Simulation summary

Q: What does SevenNet-l3i5+D3(BJ) (machine-learned potential) give for CuGaBr4 (space group C2/m) (+0.5% uniaxial strain along [010])?
A: The V/N is 25 Å³/atom.

Task: estimate the DFT (PBE) result for spinel Fe2MgO4 (remark: not the ground state).
Answer: V/N 11 Å³/atom
In the lab, it shows a volume of 10.43 Å³/atom (diffraction).

Task: estimate the PBE+D3(BJ) result for zincblende AlN.
Answer: V/N 10 Å³/atom
As measured, AlN (P63mc) has a volume of 10.43 Å³/atom (diffraction).

Task: estimate the DFT (PBE) result for rhombohedral TiBaO3 (-1% [0001] uniaxial strain).
Answer: V/N 13 Å³/atom
Experimentally, unstrained TiBaO3 (R3m) has a volume of 12.84 Å³/atom (diffraction).

Task: estimate the PET-OMat-S (machine-learned potential) result for ZrHfN2 (space group P4/mmm).
Answer: V/N 12 Å³/atom

Task: estimate the DFT (PBEsol) result for trigonal Hg3Cd2MgSe6 (space group P3m1, trigonal).
Answer: V/N 28 Å³/atom

Q: What does PET-OMat-S (machine-learned potential) give for orthorhombic TiHfGe2 (space group Pmma, orthorhombic)?
A: The V/N is 18 Å³/atom.

Task: estimate the PET-MAD-S 1.6+D3(BJ) (machine-learned potential) result for monoclinic Sb4SeTe5 (space group Cm, monoclinic) (at a pressure of 1 GPa).
Answer: V/N 31 Å³/atom

Task: estimate the DFT (PBE) result for beta-tridymite SiO2 (space group P6_3/mmc, hexagonal).
Answer: V/N 17 Å³/atom
As measured, it has a volume of 15.23 Å³/atom (diffraction).

Task: estimate the r2SCAN meta-GGA result for orthorhombic SnSiO4 (space group Cmmm, orthorhombic) (-1% isotropic strain within the (001) plane).
Answer: V/N 10 Å³/atom

Q: What does PET-OMat-S+D3(BJ) (machine-learned potential) give for orthorhombic MgCaSi (space group Pnma, orthorhombic)?
A: The V/N is 22 Å³/atom.
In the lab, it shows a volume of 22.68 Å³/atom (100 K, diffraction).

Task: estimate the r2SCAN meta-GGA result for orthorhombic NaCsCl2 (space group Cmcm, orthorhombic).
Answer: V/N 31 Å³/atom

Task: estimate the DFT (PBEsol) result for hexagonal ZnCr4SiC2 (space group P-6m2, hexagonal) (+1.6% isotropic strain within the (0001) plane).
Answer: V/N 11 Å³/atom

Task: estimate the DFT-LDA result for rutile TiO2 (space group P4_2/mnm, tetragonal).
Answer: V/N 10 Å³/atom
When it is measured, the volume is 10.39 Å³/atom (300 K, diffraction).

Task: estimate the rev-vdW-DF2 result for tetradymite-type Sb2SeTe2 (space group R-3m, rhombohedral) (+2.25% [11-20] uniaxial strain).
Answer: V/N 31 Å³/atom
In experiments on unstrained Sb2SeTe2 (R-3m), the volume is 30.32 Å³/atom (302 K, diffraction).

Task: estimate the DFT (PBEsol) result for hexagonal Cu10HfSr (space group P6/mmm, hexagonal) (+0.75% isotropic strain within the (10-10) plane).
Answer: V/N 14 Å³/atom